DFT results

Task: estimate the TM result for WCrMo (space group No. 42).
Answer: volume 14.3 Å³ per atom

Q: What does PET-OMat-S (machine-learned potential) give for Zr2WTa3 (space group No. 166)?
A: The volume is 20.0 Å³ per atom.

Task: estimate the DFT-PBEsol result for ceria (CeO2) (space group Fm-3m) (-2.4% biaxial strain in the (001) plane).
Answer: volume 12.7 Å³ per atom
Experiment gives unstrained CeO2 (Fm-3m) a volume of 13.19 Å³/atom (295 K, diffraction).

Task: estimate the vdW-DF-cx result for Ba2CaSb2 (space group P-3m1).
Answer: volume 40.1 Å³ per atom

Q: What does AM05 give for LaSc2Zn (space group No. 123)?
A: The volume is 23.4 Å³ per atom.

Q: What does PET-MAD-S 1.6 (machine-learned potential) give for BaInO6I (space group No. 149)?
A: The volume is 16.2 Å³ per atom.

Q: What does SevenNet-l3i5+D3(BJ) (machine-learned potential) give for ordered Sr0.5Ca0.5BiO3 (space group No. 146)?
A: The volume is 15.4 Å³ per atom.

Task: estimate the DFT (r2SCAN) result for ordered Mg0.25Cd0.25Zn0.5Se (space group No. 160).
Answer: volume 25.1 Å³ per atom

Task: estimate the DFT-PBEsol result for hcp silver (space group No. 194).
Answer: volume 16.7 Å³ per atom
In the lab, it shows a volume of 17.81 Å³/atom (diffraction).

Task: estimate the DFT-PBEsol result for GaRhF6 (space group No. 148).
Answer: volume 11.7 Å³ per atom

Task: estimate the SevenNet-l3i5 (machine-learned potential) result for Be2CdZn2Se5 (space group No. 160).
Answer: volume 22.3 Å³ per atom

Q: What does DFT-PBEsol give for ordered PbS0.2Se0.6Te0.2 (space group No. 160)?
A: The volume is 28.8 Å³ per atom.

Q: What does hybrid DFT (HSE06) give for CdAlSiN3 (space group No. 4)?
A: The volume is 11.3 Å³ per atom.

Task: estimate the DFT (r2SCAN) result for Ag4SnSb (space group No. 99).
Answer: volume 20.8 Å³ per atom

Task: estimate the DFT (LDA) result for Sc2CS (space group No. 194).
Answer: volume 14.5 Å³ per atom

Q: What does MACE-MPA-0 (machine-learned potential) give for Ti3MnAu8 (space group Immm)?
A: The volume is 17.2 Å³ per atom.

Q: What does hybrid DFT (HSE06) give for Ba2InO3F (space group P4/nmm)?
A: The volume is 17.3 Å³ per atom.

Q: What does DFT (r2SCAN) give for α-tin monosulfide?
A: The volume is 25.6 Å³ per atom.
Experiment gives SnS (Pnma) a volume of 24.31 Å³/atom (diffraction).

Task: estimate the DFT-PBEsol result for HgSnAs2 (space group I-42d).
Answer: volume 28.1 Å³ per atom

Q: What does HSE06+D3(BJ) give for aluminum sulfide (space group No. 12) (-2% biaxial strain in the (001) plane)?
A: The volume is 20.9 Å³ per atom.

Task: estimate the PET-OMat-S (machine-learned potential) result for B3P2Sb (space group Imm2) (at 6 GPa).
Answer: volume 13.1 Å³ per atom

Q: What does DFT-PBEsol give for HfV5Sn2 (space group No. 115)?
A: The volume is 15.8 Å³ per atom.

Task: estimate the r2SCAN+SOC result for CuInSn (space group No. 11).
Answer: volume 21.6 Å³ per atom

Q: What does DFT (r2SCAN) give for CsAcSeTe (space group R3m) (-0.8% uniaxial strain along [0001])?
A: The volume is 42.5 Å³ per atom.